Simulation summary

According to r2SCAN+rVV10, hexagonal CaTe in P63/mmc, hexagonal has a volume of 32.3 Å^3/atom. When CaTe (Fm-3m) is measured, the volume is 31.93 Å³/atom (diffraction).

At the DFT-r2SCAN level, NiSc7W12O48 in P1 shows a volume of 18.0 Å^3/atom.

At the r2SCAN+rVV10 level, C49 HfGe2 shows a volume of 17.6 Å^3/atom. Experiment gives HfGe2 (Cmcm) a volume of 18.03 Å³/atom (diffraction).

At the DFT-r2SCAN level, Sc21N11 in R3 (no spin) shows a volume of 15.7 Å^3/atom.

According to r2SCAN+D4, AgRhS2 in P21/m has a volume of 19.1 Å^3/atom.

According to DFT-r2SCAN, rhombohedral Fe4Rh3 in R-3m, rhombohedral has a volume of 13.2 Å^3/atom.

At the r2SCAN+rVV10 level, cubic ZrPdSn in F-43m, cubic shows a volume of 21.2 Å^3/atom. In the lab, ZrPdSn (F-43m) shows a volume of 21.05 Å³/atom (diffraction).

At the DFT-r2SCAN level, In2(BO2)(BO3) in P1 (no spin) shows a volume of 11.7 Å^3/atom.

According to DFT-HSE06, tetragonal Hg2CdZnS4 in I-42m, tetragonal has a volume of 24.2 Å^3/atom.

At the DFT-HSE06 level, scheelite SrWO4 shows a volume of 14.8 Å^3/atom.

According to r2SCAN+rVV10, BaY2O2 in I4/mmm has a volume of 28.8 Å^3/atom.

At the r2SCAN+rVV10 level, orthorhombic Sm2Rh2Cu in Immm, orthorhombic shows a volume of 19.7 Å^3/atom.

At the r2SCAN+rVV10 level, orthorhombic Sr3Ga2N4 in Pnna, orthorhombic shows a volume of 15.9 Å^3/atom.

According to r2SCAN+rVV10, AgCdInSe3 in Cm has a volume of 27.9 Å^3/atom.

At the DFT-r2SCAN level, hexagonal BaAgZn in P63/mmc, hexagonal shows a volume of 28.9 Å^3/atom.

According to DFT-HSE06, orthorhombic LaP3O9 in C2221, orthorhombic has a volume of 14.1 Å^3/atom. Experiment gives it a volume of 13.90 Å³/atom (diffraction).

According to DFT (LDA), Heusler Ni2ZrGa has a volume of 13.3 Å^3/atom. In experiments on it, the volume is 14.21 Å³/atom (diffraction).

According to r2SCANh, La12Bi3TaO28 in C2/m has a volume of 15.7 Å^3/atom.

According to r2SCAN+rVV10, rhombohedral NaGe3SbTe5 in R3m, rhombohedral has a volume of 28.4 Å^3/atom.

According to r2SCAN+rVV10, monoclinic Ca5ZnO6 in C2, monoclinic has a volume of 13.0 Å^3/atom.

According to r2SCAN+U, triclinic Lu24Cu7FeO48 in P-1, triclinic has a volume of 12.2 Å^3/atom.

According to r2SCAN+rVV10, tetragonal ThPt2 in I4/mmm, tetragonal has a volume of 20.8 Å^3/atom.

According to r2SCAN+rVV10, rhombohedral NbBS in R-3m, rhombohedral has a volume of 14.1 Å^3/atom.

According to r2SCAN+rVV10, tetragonal Tl2GeTe5 in P4/mbm, tetragonal has a volume of 32.3 Å^3/atom.